{"compound": "Ga3InSn3", "space_group": "No. 176", "method": "r2SCAN", "atomic volume [A^3/atom]": 23.6}
{"compound": "Ag2GeO3 (silver metagermanate)", "space_group": "No. 19", "method": "r2SCAN", "G [GPa]": 17.4, "Young's modulus [GPa]": 49.0, "Poisson coefficient": 0.41, "mass density [g/cm³]": 6.50, "bulk modulus B [GPa]": 86.9, "elastic anisotropy index Aᵁ": 0.51}
{"compound": "Li2O2", "space_group": "R3m", "method": "r2SCAN", "r²SCAN energy gap without spin-orbit interaction [eV]": 2.59, "experiment": "Li2O2 (P63/mmc): optical gap 3.0 eV (powder, 295 K, UV/Vis diffuse reflectance)"}
{"compound": "AsCTaTi", "space_group": "No. 187", "method": "r2SCAN", "450 nm reflectance [%]": 49, "550 nm reflectance [%]": 48, "633 nm reflectance [%]": 54, "650 nm reflectance [%]": 55}